r2SCAN+rVV10 predicts that nickeline (NiAs) (P6_3/mmc) has a mean atomic volume of 14.0 Å³/atom. Experiment gives it a volume of 14.07 Å³/atom (diffraction).